{"compound": "Rb₂CaThO₄", "space_group": "P2/m, No. 10", "method": "r2SCAN+D4+SOC", "atomic volume [Å³/atom]": 18.3}
{"compound": "KInMo₂O₈", "space_group": "P3̄m1, No. 164", "method": "rMS-RPBEl", "atomic volume [Å³/atom]": 19.9, "measured": "KInMo2O8 (Pnma): volume = 15.81 Å³/atom (diffraction)"}